Crystal	Functional	Volume [Å^3/atom]	lab value
cuprite Cu2O	r2SCAN+D4	12.7	volume = 12.96 Å³/atom (diffraction)